compound & symmetry & case & method & remark & calculated band gap [eV] & lab value \\
\hline
Ba2CuTe3 & P-6 & - & PBE+D3(BJ) & - & 0.0 & - \\
rhombohedral diantimony triselenide & - & - & r²SCAN+rVV10 & - & 0.0 & Sb2Se3 (Pnma): band gap = 1.2 eV (300 K) \\
chromium thiobromide & Pmmn & uniaxial strain ∥ [001]: +1.6% & B3LYP & - & 2.1 & unstrained CrSBr (Pmmn): optical gap = 1.34 eV (295 K, exciton resonance from polarised reflectance) \\
ordered Hf$_{0.5}$Zr$_{0.5}$TaSi$_2$ & Pmm2 & (001)-plane biaxial strain: -1% & DFT-PBE & - & 0.0 & - \\
wurtzite zinc monoxide & - & - & DFT (LDA) & - & 0.7 & band gap = 3.2 eV (300 K) \\
Ba3HfSn2O9 & P4/mmm & -1% uniaxial strain along [110] & HSE06@PBE & - & 3.3 & - \\
GaMg$_2$Ni$_3$ & R$\bar{3}$m & uniaxially strained by +4.5% along [1$\bar{1}$00], zero transverse strain & DFT (LDA) & - & 0.0 & - \\
ordered Ga$_{0.6}$Al$_{0.4}$N & I$\bar{4}$m2 & - & DFT-HSE06 & - & 3.9 & Ga0.6Al0.4N (alloy, wurtzite, P63mc): band gap = 4.22 eV (film, 295 K, optical transmission) \\
AsNb$_2$O$_{10}$Ta & Pm & - & HSE06@PBE & - & 3.0 & - \\
CuPt-ordered In$_{0.5}$Ga$_{0.5}$As & R3m & (0001)-plane biaxial strain: -0.5% & r²SCAN+rVV10 & doubtful: the gap is so narrow that the bands may be crossed or inverted & 0.1 & In0.5Ga0.5As (alloy): band gap = 0.8 eV (polycrystal, 100 K, direct, n = 5e16 to 2.5e18 cm-3, photoconductivity) \\
AgCZr$_2$ & P6$_3$/mmc & - & SCAN & - & 0.0 & - \\
TiNbMo4 & P2/m & at 6 GPa & LAK & - & 0.0 & - \\
CdSn2SSe2 & P3m1 & - & vdW-DF-cx & doubtful: so small a gap may close between the k-points & 0.1 & - \\
GaAl2N3 & P3m1 & +3% shear strain between [11-20] and [1-100] & DFT-PBEsol & - & 2.8 & GaAl2N3 (alloy, P63mc): band gap = 4.87 eV (film, optical transmittance and reflectance) \\
ordered Mg$_{0.375}$Cd$_{0.125}$Zn$_{0.5}$O & Pm & applied [001]–[010] shear of +4.5% & DFT-PBEsol & - & 1.2 & - \\
GeSn2S3Se3 & Cm & on the lattice of ZrSn2S3Se3 & DFT-HSE06 & - & 1.4 & - \\